Calculated properties

Q: What does GGA-PBEsol give for Rh2Mn2YLaP4 [No. 21]?
A: The calculated band gap is 0.00 eV.

Task: estimate the AM05 result for ordered Rb0.5Na0.5SnCl3 [No. 146] (keeping the KNaSn2Cl6 lattice).
Answer: calculated band gap 3.04 eV

Experiment gives AgSc (Pm-3m) a volume of 19.86 Å³/atom (diffraction).
Task: estimate the HSE06 hybrid DFT result for AgSc [No. 63].
Answer: volume 20.7 Å³ per atom

Q: What does GGA-PBEsol give for Ba2SbH [P4/nmm]?
A: The calculated band gap is 0.56 eV.

Q: What does HSE06 hybrid DFT give for Au3V [No. 221]?
A: The bulk modulus is 129 GPa.

Task: estimate the HSE06 hybrid DFT result for PbCdNa2O4 [No. 121].
Answer: calculated smallest direct gap 2.249 eV

Task: estimate the r2SCAN meta-GGA result for Al7P2Sb5 [No. 160].
Answer: hole mass (harmonic mean over directions) 0.271 m_e

Q: What does PET-MAD-S 1.6 (machine-learned potential) give for ZnNiNa2O4 [No. 10] (ε_[100] = -1.2%, uniaxial) (remark: without LO-TO splitting)?
A: The highest zone-center phonon is 568 cm⁻¹.

Task: estimate the GGA-PBEsol result for Ta2CaSrBa2O9 [No. 164].
Answer: mean electronic relative permittivity 4.544, long-wavelength refractive index (mean over directions) 2.132 and birefringence (extraordinary less ordinary index) -0.033

Task: estimate the PET-OMAD-S (machine-learned potential) result for Ca2CdSi [Fm-3m].
Answer: longitudinal speed of sound in a polycrystal 4.493 km/s, transverse speed of sound in a polycrystal 2.614 km/s and elastic Debye temperature 298.6 K

Task: estimate the r2SCAN meta-GGA result for AgRh2Sc [No. 123].
Answer: density of states within about 0.2 eV of the Fermi level 1.179 states/eV per atom, mean Fermi velocity 3.065 10⁵ m/s, Drude plasma energy (mean over directions) 4.908 eV, Drude plasma energy (in the basal plane) 5.133 eV, Drude plasma energy (along c) 4.424 eV and resistivity times mean free path, ρλ (mean over directions) 7.573 10⁻¹⁶ Ω m²

Task: estimate the r2SCAN meta-GGA result for Ru3Pt [Pm-3m] (on the lattice of Fe3Pt).
Answer: lowest optical phonon at the zone centre (negative if imaginary) 156.3 cm⁻¹